AlBP$_2$ in #6, -0.5% uniaxial strain along [001] / PBE0@PBE / calculated band gap: 2.1 eV
CaZn2Cu3 in Cmmm, -1.5% uniaxial strain along [100] / SCAN / calculated band gap: 0.0 eV
AuNiPdSn in P3m1, +2.4% biaxial strain in the (11-20) plane / DFT (PBEsol) / calculated band gap: 0.0 eV
B$_5$N$_2$P$_3$ in #44, +2% biaxial strain in the (010) plane / r2SCAN meta-GGA / calculated band gap: 0.9 eV
Na4SnO4 in P-1, -2% uniaxial strain along [001] / PBE0@PBE / calculated band gap: 4.4 eV
BiO$_6$Sr$_2$Ti in #123, on the lattice of Sr2TiNbO6 / DFT (PBEsol) / calculated band gap: 0.0 eV
beta-O$_3$Te / DFT (PBE) (remark: doubtful) / calculated band gap: 1.2 eV; vs experiment: band gap 3.25 eV (VF3-type rhombohedral (phase I, beta-O3Te), powder)
AlBN$_2$ in #187, at 2 GPa / DFT-LDA / calculated band gap: 2.0 eV
Ag2Cu3Se4 in P-43m, +0.8% biaxial strain in the (001) plane / DFT (PBEsol) / calculated band gap: 0.0 eV
Zn2SSe in R3m / HSE06@PBE / calculated band gap: 2.4 eV
GeLi$_2$MoO$_6$ in #148, at 8 GPa / GW (G0W0 from PBE) / calculated band gap: 3.7 eV
La$_2$O$_7$Ti$_2$ in #36, -1% biaxial strain in the (010) plane / HSEsol / calculated band gap: 4.3 eV; vs experiment: unstrained La2O7Ti2 (P21): optical gap 4.0 eV
CdMgO$_4$Pb$_2$ in #99 / r2SCAN+rVV10 / calculated band gap: 1.5 eV
hexagonal CdS / HSE06 hybrid DFT / calculated band gap: 2.1 eV; vs experiment: band gap 2.42 eV (bulk)
As$_{10}$Ba$_3$Hf$_3$Mg$_2$ in #38, on the lattice of Ba3Mg2Hf3Sb10 / DFT (PBE) / calculated band gap: 0.0 eV
MoReTe$_4$ in #187, at 3 GPa / HSEsol / calculated band gap: 0.0 eV